DFT results

compound & space group & observed & functional & volume [Å³ per atom] \\
\hline
YThBi & P4/nmm & - & r²SCAN+rVV10 & 30.6 \\
KFeO2 & I-42d & KFeO2 (Pbca): volume = 15.55 Å³/atom (diffraction) & DFT (PBE) & 16.1 \\